{"formula": "Li2PdAl", "sg": "F-43m", "case": "neutral Li-on-Pd antisite, 32-atom cell", "xc": "MS2", "remark": "doubtful", "DOS within ~0.4 eV of E_F [states/eV per atom]": 0.360}
{"formula": "(001) bcc elemental iron surface", "sg": "Im-3m, cubic", "case": "film 4.2 angstroms in thickness", "xc": "PBEsol", "work function [eV]": 3.85, "measured": "work function 4.68 eV (bcc, single crystal, (001) face)"}
{"formula": "aluminium nitride", "sg": "Fm-3m, cubic", "xc": "HSE06@PBE", "calculated E_gap [eV]": 6.08, "measured": "AlN (phase not stated): band gap 6.3 eV (5 K)"}
{"formula": "Ge₆SiC", "sg": "P3m1, trigonal", "case": "substitutional B impurity at the Ge site (site 3 of 6), sublattice concentration 1/24", "xc": "PBEsol", "a-axis length [angstrom]": 3.747, "c lattice constant [angstrom]": 12.46, "average distance from the dopant site to its 4 nearest neighbors [angstrom]": 2.091, "lattice volume change on a per-atom basis [%]": -3.655}
{"formula": "Nb₂ScLaO₈", "sg": "C2, monoclinic", "xc": "LDA", "a-axis length [angstrom]": 6.910, "cell length b [angstrom]": 10.79, "c lattice constant [angstrom]": 5.009, "mass density [g/cm³]": 5.821, "mean NN distance [angstrom]": 1.947, "conventional unit cell angle β [degrees]": 130.5}
{"formula": "(110) ZnMgO₂ surface", "sg": "P4/mmm, tetragonal", "case": "film 4.2 angstroms in thickness", "xc": "PBE+D3", "CBM depth below vacuum [eV]": 3.41}
{"formula": "Ti2AlC MAX phase", "sg": "P63/mmc", "case": "Ge substituting for Al, 12.5% Ge", "xc": "r2SCAN", "DOS within ~0.4 eV of E_F [states/eV per atom]": 0.353}
{"formula": "Ta2NbC3", "sg": "Immm", "case": "(001) surface, 19.0 Å film", "xc": "RPBE", "DOS within ~0.2 eV of E_F [states/eV per atom]": 0.374}
{"formula": "chalcopyrite copper indium selenide", "sg": "I-42d, tetragonal", "xc": "r2SCAN", "cell volume per atom [Å3/atom]": 24.6, "measured": "volume 24.24 Å³/atom (diffraction)"}
{"formula": "Hf5C2N3", "sg": "C2/m", "case": "O substituting for C, 1 in 6", "xc": "PBE", "remark": "doubtful: it includes the strain energy of another functional's geometry", "substitutional energy [eV]": -3.06}
{"formula": "(10-10) wurtzite carborundum surface", "case": "16.0 Å slab, dangling bonds saturated with H", "xc": "WC", "remark": "doubtful: it includes the strain energy of another functional's geometry", "E_surf with the bulk solid and H₂ molecules as reference states [J/m²]": 0.025}
{"formula": "Al2AsBi", "sg": "R3m", "xc": "PBE+D3(BJ)", "remark": "doubtful: it includes the strain energy of another functional's geometry", "enthalpy of formation [eV/atom]": -0.05}